Computed values

Compound	Space group	System	Theory	Remark	Result	lab value
bismuth scandium aluminum oxide BiScAl2O6	R3, rhombohedral	cell parameters taken from BiFeAl2O6	DFT-PBEsol	-	avg. NN distance rNN 1.945 Å; mean distance d_avg of the 6 nearest atoms from the Sc site 2.139 Å	-
ordered Hf0.4Zr0.6S2	-	atomically thin sheet, ε_biax = +1.2% in plane	DFT-r2SCAN	-	calculated band-gap energy 1.71 eV	-
WO2Br2	Pmma, orthorhombic	uniaxial strain ε = -1% along [100]	rev-vdW-DF2	-	directional harmonic mean hole mass ⟨1/mh*⟩⁻¹ 1.133 mₑ; total energy per atom referenced to zero strain 1.626 meV atom⁻¹; σ (uniaxial, tension positive) -1.958 GPa	-
bismuth arsenide BiAs	F-43m, cubic	-	revPBE	-	enthalpy of formation 0.17 eV per atom	-
Ni2CuSn	F-43m	-	MACE-MPA-0 (machine-learned potential)	-	volume per atom 13.4 Å^3/atom	Ni2CuSn (Fm-3m): volume 13.05 Å³/atom (diffraction)
ordered Ta0.5Nb0.5As0.5P0.5	Imm2, orthorhombic	+1% equibiaxial strain in (001)	PET-MAD-S 1.6 (machine-learned potential)	-	total energy per atom referenced to zero strain 3.177 meV atom⁻¹; ⟨σ∥⟩ (tension positive) 3.034 GPa	-
Ti2HfCN2	Immm, orthorhombic	under 16 GPa pressure	DFT-PBE	-	volume per atom 10.0 Å^3/atom	-
CrMnP2	P-3m1	on the lattice of CrMnAs2	AM05	-	net spin moment 1.36 μB per atom	-
magnesium tin oxide MgSn5O6	P4mm, tetragonal	-	HSE06@PBE	-	calculated direct gap Eg,dir 2.131 eV	-
ordered Cd0.5Zn0.5Se	P3m1, trigonal	-	DFT-r2SCAN	-	volume per atom 25.6 Å^3/atom	-
indium gallium nitride InGa2N3	Cm, monoclinic	-	HSE06@PBE	-	calculated direct gap Eg,dir 1.851 eV	-
TiSiO4	P2/c	at 8 GPa	DFT-PBEsol	-	distance from O to its farthest first-shell neighbor 1.922 Å; volumetric strain -3.717 %	-
Ru-Co-Ni compound RuCoNi	I4mm, tetragonal	-	PET-OMat-S (machine-learned potential)	-	lowest q = 0 optical phonon frequency ν_opt (minus sign if imaginary) 165.2 cm^-1	-
ordered Cs0.5Na0.5F	P4/mmm, tetragonal	-	DFT-PBEsol	without LO-TO splitting	ω_max(Γ) 253 cm^-1	-
ordered Al0.5Ga0.5	P4/mmm, tetragonal	under 6 GPa pressure	DFT (LDA)	-	average band velocity magnitude at EF 15.57 10⁵ m/s	-
orthorhombic ZnGeN2	-	-	DFT-PBE	-	ρ_calc 5.853 g/cm³; avg. NN distance rNN 1.924 Å; lattice parameter along the a axis 5.518 Å; unit-cell edge length b 6.500 Å; lattice parameter c 5.254 Å; mean distance d_avg of the 4 nearest atoms from the Ge site 1.890 Å	a = 6.45, b = 5.462, c = 5.193 Å (ordered orthorhombic, wurtzite-derived, powder X-ray diffraction, on the paper's own axes)